| formula | space group | case | functional | calculated band-gap energy [eV] | measured |
|---|---|---|---|---|---|
| V2MoCr(110) | Fm-3m | 8.4 Å film | HSE06 | 0.00 | - |
| Ba2MgF6(100) | I4/mmm | 6.0 Å film | HSE06 | 7.82 | - |
| gallium tantalate | I4_1md | - | PBEsol | 2.35 | GaTaO4 (P2/c): band gap = 4.61 eV (powder, diffuse reflectance) |
| Sr2BiI | - | thin (11-20)-oriented layer, about 10 Å thick (on the ordered crystal's own axes) | HSE06 | 1.28 | - |
| Hf2ZrIn3(010) | Cmmm | 19.7 Å film | HSE06 | 0.00 | - |
| Y2VAsO8(100) | I-4m2 | 7.1 Å film | PBEsol | 3.46 | - |
| InAl8(100) | I4/mmm | 4.4 Å film | HSE06 | 0.00 | - |
| Ba2Au2Sn(100) | Immm | 9.5 Å film | HSEsol | 0.00 | - |
| Y6C2N(010) | C2/m | 7.1 Å film | r²SCAN | 0.00 | - |
| Sc5HfZn6 | Cmmm | - | r²SCAN | 0.00 | - |
| Mn5Fe2Ni3 | P4/mmm | - | PBEsol | 0.00 | - |
| barium orthosilicate | P2_1/m | - | HSE06 | 5.98 | - |